When the (112̄0) surface plane of ZrMoN₂ in P6̄m2 (d_slab = 4.4 Å) is calculated with DFT (PBEsol), the work function is 3.67 eV.
When the (100) surface of Al5PAs4 in Imm2 (8.0 Å film) is calculated with DFT (PBE), the ionization potential is 5.44 eV.
We ran PBE+D3 on a two-dimensional structure of Sn₃S₂TeSe₃ (remark: doubtful: it includes the strain energy of another functional's geometry) and found that its energy of mixing from Sn3S2Se4 and Sn3S2Te4 as such sheets is 6.409 meV/atom.
We ran DFT-LDA on a neutral Pt vacancy (next to 4 Ge, 4 Pt and 2 Si) in Pt2GeSi in Pmc21 (32-atom cell) and found that its mean outward shift of the defect site's first shell of neighbours is -0.097 Å and its largest shift of a host atom is 0.264 Å.
We ran DFT-LDA on TaMoC2 in P-6m2 and found that its density of states within about 0.2 eV of the Fermi level is 0.491 states/eV per atom, its mean Fermi velocity is 3.745 10⁵ m/s, its shear modulus (Hill average) is 195.0 GPa, its Young's modulus (Hill average) is 493.7 GPa, its elastic constant C11 is 579.9 GPa and its elastic constant C12 is 234.6 GPa.
When the (110) surface plane of tetragonal LaVO₄ (d_slab = 7.9 Å) is calculated with DFT (PBEsol), the electron affinity is 4.27 eV.
When a neutral Ti vacancy in ZrTiO4 in Pmc21 (24-atom cell, from the pure elements) is calculated with DFT (PBE), the formation energy is 15.50 eV.
We ran DFT (PBEsol) on Te in P4/mmm and found that its density of states within about 0.4 eV of the Fermi level is 0.570 states/eV per atom.
When neutral boron in an interstitial position (Bᵢ) in Hf₂GaSb₃ in P4̄m2 (24 atoms per supercell, pure elements as reference) is calculated with DFT (PBE) (remark: doubtful: it includes the strain energy of another functional's geometry), the formation energy is 1.47 eV.
When a neutral vacancy on the niobium sublattice (V_Nb) in NbWMoSi₆ in I4mm (36 atoms per supercell, pure elements as reference) is calculated with DFT (PBE), the formation energy is 4.40 eV.
We ran rVV10 on Ge₃Sc₆Sb₆As₂Te₁₉ in P31m (distant dopant pair) and found that its interaction energy of the pair (negative for attraction) is -0.323 eV.
We ran PET-MAD-S 1.6 (machine-learned potential) on Na₃Sc₃Ag₆AsP₅ in P3 and found that its bulk modulus is 67 GPa.
In the lab, bulk Cd (P63/mmc) shows a band gap of 0 eV (a metal, no gap). We ran DFT (r2SCAN) on the (001) surface plane of Cd in I4/mmm (d_slab = 10.1 Å) and found that its theoretical band gap is 0.00 eV.
When the (110) surface of InSb (F-43m) is measured, the electron affinity is 4.59 eV (single crystal, (110) face, photoelectric threshold minus gap). We ran DFT (PBEsol) on the (110) surface plane of zinc-blende InSb (d_slab = 11.5 Å) and found that its electron affinity is 3.98 eV.
We ran PBE+D3(BJ) on antimony on the tellurium site (Sb_Te) (site 2 of 3) in TiPtSTe₃ in Pm (1 out of 12) and found that its density of states within about 0.4 eV of the Fermi level is 0.287 states/eV per atom.
When Hf₃ZrS₄Se₄ in P3m1 is calculated with optB88-vdW, the theoretical widest gap near the Fermi level is 0.557 eV and the theoretical gap between filled and empty levels is 0.557 eV.
We ran PET-OMAD-S (machine-learned potential) on the (112̄0) surface plane of SnGe in P6₃/mmc (d_slab = 6.2 Å) and found that its surface energy is 0.62 J/m2.
When Cd3SeS2 in Imm2 is calculated with r2SCAN+D3(BJ), the hole mass (harmonic mean over directions) is 0.327 m_e and the energy of mixing from CdSe and CdS in the F-43m structure is 2.936 meV/atom.
We ran DFT (PBEsol) on a (110) film of Au5Ag (about 8 Å thick ({210} on the underlying cubic axes), with Pt for the outermost Au) (remark: doubtful) and found that its density of states within about 0.2 eV of the Fermi level is 0.391 states/eV per atom.
When LuInO₃ in C2/m is calculated with PBE+D4 (remark: doubtful: it includes the strain energy of another functional's geometry), the formation energy is -2.55 eV/atom.
When vanadium on the sulfur site in SrSO₃ in P2₁/m (1 out of 6) is calculated with DFT (PBEsol) (remark: doubtful), the largest spin moment on one atom is 0.494 μB.
When MgGeN2 in P3m1 is calculated with PBE+D3(BJ) (remark: doubtful: it includes the strain energy of another functional's geometry), the formation energy is -0.56 eV/atom.
When the (101̄0) surface plane of Mg₂Pb in P3̄m1 (d_slab = 8.8 Å) is calculated with DFT (r2SCAN), the work function is 3.75 eV.
Experimentally, CdS (F-43m) has a volume of 24.81 Å³/atom (diffraction). We ran DFT (PBEsol) on zinc-blende CdS in F4̄3m and found that its volume is 24.8 Å³/atom.
When InP (F-43m) is measured, the volume is 25.03 Å³/atom (diffraction). We ran DFT-LDA on zinc-blende InP in F4̄3m and found that its volume is 24.9 Å³/atom.
We ran HSE06@PBE on a film, in (001) orientation, of CaMoO₄ (t ≈ 8 Å, outermost O atoms replaced with Se) and found that its theoretical band gap is 2.08 eV.
We ran DFT (PBEsol) on the (100) surface of Li2CaSiO4 in I-42m (5.0 Å film) and found that its surface energy is 1.00 J/m2.
When TiSe (Pnma) is measured, the volume is 17.56 Å³/atom (diffraction). When TiSe in Pnma is calculated with DFT (PBE), the volume is 17.7 Å³/atom.
We ran rVV10 on a two-dimensional structure of HfTiGe₂Te₈ in Cm (1-layer) and found that its ionization potential is 4.80 eV.
We ran DFT (PBEsol) on Ga substituting for Al in Al3V3N8 in R3 (1 in 6) and found that its lattice constant a is 9.718 Å, its lattice constant c is 5.868 Å, its mean distance from the doped site to its 4 nearest neighbours is 1.924 Å and its change in volume per atom is 0.619 %.
When BiAuO₃ in Ama2 is calculated with DFT (PBE) (remark: doubtful: it includes the strain energy of another functional's geometry), the formation energy is -0.72 eV/atom.
Experiment gives BaB2TiO6 (R-3) a = 5.021, c = 16.384 Å (diffraction). When dolomite-type BaB₂TiO₆ is calculated with DFT (r2SCAN), the lattice constant a is 5.044 Å and the lattice constant c is 16.41 Å.